Computed values

Task: estimate the DFT (PBEsol) result for CoPd2Ni [Pmm2].
Answer: calculated VBM–CBM gap 0.00 eV

Q: What does AM05 give for TiP [P-6m2]?
A: The calculated VBM–CBM gap is 0.00 eV.

Q: What does HSE06 hybrid DFT give for TaNbSe8 [P422]?
A: The calculated VBM–CBM gap is 0.00 eV.

Task: estimate the B3LYP result for tetragonal PbTiO3 [P4mm] (+1.5% uniaxial strain along [110]).
Answer: calculated VBM–CBM gap 3.58 eV

Q: What does vdW-DF-C09 give for V₃Bi₃N₈ [Pm, monoclinic] (ε_[100] = +2.4%, uniaxial)?
A: The calculated VBM–CBM gap is 0.73 eV.

Task: estimate the PBE+D4 result for Zn₄Se₂STe [Pm, monoclinic] (biaxially strained by +1.5% in the (010) plane, cell otherwise fixed).
Answer: calculated VBM–CBM gap 0.66 eV

Q: What does DFT (PBE) give for ordered MgSi₀.₂₅Ge₀.₇₅ [Amm2, orthorhombic]?
A: The calculated VBM–CBM gap is 0.00 eV.

Q: What does HSE06 hybrid DFT give for ScInO₃ [P6₃/mmc, hexagonal] (+1.5% biaxial strain parallel to (0001))?
A: The calculated VBM–CBM gap is 3.79 eV.

Task: estimate the DFT (PBE) result for ordered Hf₀.₂Zr₀.₈O₂ [I4/mmm, tetragonal].
Answer: calculated VBM–CBM gap 3.35 eV

Q: What does rVV10 give for tungstenite (WS₂) [P6₃/mmc, hexagonal]?
A: The calculated VBM–CBM gap is 0.93 eV.
In the lab, WS2 (P63/mmc) shows a band gap of 1.35 eV (indirect, bulk).

Q: What does PBE0@PBE give for rutile-type ZnF₂ (+1.6% biaxial strain parallel to (001))?
A: The calculated VBM–CBM gap is 6.80 eV.
When unstrained ZnF2 (P42/mnm) is measured, the band gap is 7.0 eV.

Q: What does r2SCAN meta-GGA give for MnCr₃S₄ [P2/m, monoclinic] (remark: not the ground state)?
A: The calculated VBM–CBM gap is 0.00 eV.

Task: estimate the HSE06 hybrid DFT result for TiHfPb₂O₆ [Imm2, orthorhombic].
Answer: calculated VBM–CBM gap 3.84 eV

Q: What does PW91 give for YFeAsS [P4/nmm, tetragonal] (spin polarization neglected)?
A: The calculated VBM–CBM gap is 0.00 eV.

Task: estimate the DFT (PBEsol) result for ordered Si₀.₅Ge₀.₂₅Sn₀.₂₅ [P3m1, trigonal] (ε_[112̄0] = +0.8%, uniaxial).
Answer: calculated VBM–CBM gap 0.00 eV

Q: What does DFT (PBE) give for Co3Ir2Si10 [R-3m] (-2.4% biaxial strain in the (010) plane)?
A: The calculated VBM–CBM gap is 0.00 eV.

Q: What does DFT (PBEsol) give for NbO2 [I41/amd] (at 3 GPa)?
A: The calculated VBM–CBM gap is 0.00 eV.
Measurements on NbO2 (I41/a) at ambient pressure find a band gap of 0.88 eV.

Task: estimate the r2SCAN meta-GGA result for NaO [P6₃/mmc, hexagonal].
Answer: calculated VBM–CBM gap 0.00 eV

Q: What does HSE06@PBE give for GaP [R3̄m, rhombohedral] (-1.5% biaxial strain parallel to (0001))?
A: The calculated VBM–CBM gap is 1.25 eV.
In experiments on GaP (F-43m), the band gap is 2.24 eV (p-type).

Q: What does HSE06 hybrid DFT give for TiZrBa₂O₆ [P4/mmm, tetragonal]?
A: The calculated VBM–CBM gap is 3.17 eV.
Measurements on TiZrBa2O6 (alloy, Pm-3m) find a band gap of 3.3 eV (diffuse reflectance).

Q: What does DFT (PBEsol) give for NaOH [Pbcm, orthorhombic]?
A: The calculated VBM–CBM gap is 3.40 eV.

Q: What does PBE0@PBE give for sinoite (Si₂N₂O) (+2% biaxial strain parallel to (100))?
A: The calculated VBM–CBM gap is 7.04 eV.

Q: What does AM05 give for SnHfO₄ [P4/mmm, tetragonal] (under 4 GPa pressure)?
A: The calculated VBM–CBM gap is 0.94 eV.

Q: What does DFT-LDA give for HfSnVSe₆ [P3m1, trigonal]?
A: The calculated VBM–CBM gap is 0.00 eV.

Q: What does HSE06 hybrid DFT give for Ag₂S [Fm3̄m, cubic] (in the Na₂S lattice)?
A: The calculated VBM–CBM gap is 0.00 eV.
When unstrained Ag2S (P21/c) is measured, the band gap is 1.0 eV (diffuse reflectance spectroscopy).

Task: estimate the HSE06@PBE result for ordered Ga₀.₅Al₀.₅N [P3m1, trigonal] (50% unlike-species pairs, P3m1 ordering).
Answer: calculated VBM–CBM gap 3.99 eV

Task: estimate the HSE06@PBE result for TlGeI₃ [R3m, rhombohedral] (ε_[0001] = +1.6%, uniaxial).
Answer: calculated VBM–CBM gap 1.40 eV

Task: estimate the HSE06@PBE result for Al₃AsSb₂ [P4̄m2, tetragonal] ([001] axis strained by +2.25%, remaining dimensions unchanged).
Answer: calculated VBM–CBM gap 1.31 eV

Task: estimate the BLYP result for B2 TiCu [Pm-3m] (started as CsCl type).
Answer: calculated VBM–CBM gap 0.00 eV

Q: What does DFT-LDA give for VTaS₅ [Pm, monoclinic] (under 6 GPa pressure)?
A: The calculated VBM–CBM gap is 0.00 eV.

Q: What does DFT (PBEsol) give for RuIrGeSi [P4mm] (+0.5% biaxial strain in the (001) plane)?
A: The calculated VBM–CBM gap is 0.00 eV.

Task: estimate the DFT (PBE) result for GaAlSc₂O₆ [R3, rhombohedral] (biaxially strained by +3.6% in the (0001) plane, cell otherwise fixed).
Answer: calculated VBM–CBM gap 3.59 eV